Computed values

We ran PET-OMat-S (machine-learned potential) on tetragonal Mn₂Fe₃ (#139) and found that its bulk elastic modulus is 178 GPa. In the lab, Mn2Fe3 (alloy, Fm-3m) shows a bulk modulus of 123 GPa (293 K, ultrasonic pulse-echo overlap).

When orthorhombic CoZr₄ (#72) is calculated with MACE-MPA-0 (machine-learned potential), the bulk elastic modulus is 98 GPa.

When VMo3S7Se (P3m1) is calculated with rVV10, the bulk elastic modulus is 55 GPa.

When trigonal Ti₂NiCo₆Si₂ (#156) is calculated with SevenNet-l3i5 (machine-learned potential), the bulk elastic modulus is 170 GPa.

When monoclinic NiPdFeMn (#10) is calculated with r²SCAN (remark: not the ground state), the bulk elastic modulus is 154 GPa.

We ran SevenNet-0 (machine-learned potential) on monoclinic BAl₃As₂P₂ (#6) and found that its bulk elastic modulus is 82 GPa.

We ran r²SCAN on tetragonal Al₅Co₄Mo (#123) and found that its bulk elastic modulus is 195 GPa.

When tetragonal Ag₄FeY₅ (#123) is calculated with MACE-MPA-0 (machine-learned potential), the bulk elastic modulus is 63 GPa.

When orthorhombic ordered Cd₀.₅Zn₀.₅Se₀.₅Te₀.₅ (#25) is calculated with PBEsol+D3(BJ)+U, the bulk elastic modulus is 56 GPa.

We ran GGA-PBEsol on orthorhombic Cu₃Pt₂Ni (#47) and found that its bulk elastic modulus is 214 GPa.

We ran r²SCAN on tetragonal Ga₂CdGeAs₄ (#121) (keeping the CdGa₂SnAs₄ lattice) and found that its bulk elastic modulus is 50 GPa.

We ran r²SCAN on orthorhombic WPO₄ (#63) (under an applied pressure of 15 GPa) (remark: doubtful: the cells may be in different spin or electronic states, so their differences needn't come from the stated change) and found that its bulk elastic modulus is 221 GPa.